compound  symmetry  system  functional  remark  result  experiment
rock-salt PbSe  Fm-3m  Rh substituting for Pb, 1 in 16  SOGGA11-X  doubtful  theoretical largest E_g near the Fermi energy 0.331 eV; theoretical electronic gap between occupied and empty levels 0.000 eV  undoped PbSe (Fm-3m): band gap 0.27 eV (approximate)
Bi3InSe6  P21/m  substitutional sulfur impurity at the selenium site (site 2 of 6), substitution level 1/24  r2SCAN meta-GGA  -  theoretical largest E_g near the Fermi energy 0.675 eV; theoretical electronic gap between occupied and empty levels 0.675 eV  Bi1.5In0.5Se3 (alloy, R-3m): band gap 0.6 eV (film, optical)
As2S5  C2/c  Se substituting for S (site 2 of 3), 5% Se  DFT-LDA  -  theoretical largest E_g near the Fermi energy 1.121 eV; theoretical electronic gap between occupied and empty levels 1.121 eV  undoped As2S5 (amorphous): optical gap 2.2 eV (optical absorption edge)
Ga4In2P5Sb  Cm  neutral missing gallium atom (site 4 of 4), 36-site supercell  DFT (PBEsol)  -  theoretical largest E_g near the Fermi energy 0.513 eV; theoretical electronic gap between occupied and empty levels 0.000 eV  -
ordered GaP0.2Sb0.8  I-4  -  HSE06 hybrid DFT  -  theoretical largest E_g near the Fermi energy 1.150 eV; theoretical electronic gap between occupied and empty levels 1.150 eV  -
As3S6Sc  P21/m  -  optB88-vdW  -  theoretical largest E_g near the Fermi energy 0.576 eV; theoretical electronic gap between occupied and empty levels 0.576 eV  -
Fr2ScTlBr6  Fm-3m  -  HSE06 hybrid DFT  -  theoretical largest E_g near the Fermi energy 4.246 eV; theoretical electronic gap between occupied and empty levels 4.246 eV  -
GeO5Sr3  P-43m  substitutional aluminum impurity at the germanium site, substitution level 1/4  DFT (PBEsol)  -  theoretical largest E_g near the Fermi energy 2.818 eV; theoretical electronic gap between occupied and empty levels 0.000 eV  -
K2PdSe2  C2/m  substitutional chlorine impurity at the selenium site, substitution level 1/14  r2SCAN meta-GGA  -  theoretical largest E_g near the Fermi energy 0.837 eV; theoretical electronic gap between occupied and empty levels 0.000 eV  -
ordered Ga0.5Al0.5P0.25As0.75  Cm  substitutional germanium impurity at the arsenic site (site 4 of 4), substitution level 1/12  r2SCAN meta-GGA  -  theoretical largest E_g near the Fermi energy 1.483 eV; theoretical electronic gap between occupied and empty levels 0.000 eV  -
MgTe6Zn5  P3m1  substitutional arsenic impurity at the tellurium site (site 5 of 6), substitution level 1/18  HSE06 hybrid DFT  doubtful  theoretical largest E_g near the Fermi energy 2.095 eV  -
Bi2GeSnTe5  R3m  -  HSE06 hybrid DFT  -  theoretical largest E_g near the Fermi energy 0.419 eV; theoretical electronic gap between occupied and empty levels 0.419 eV  -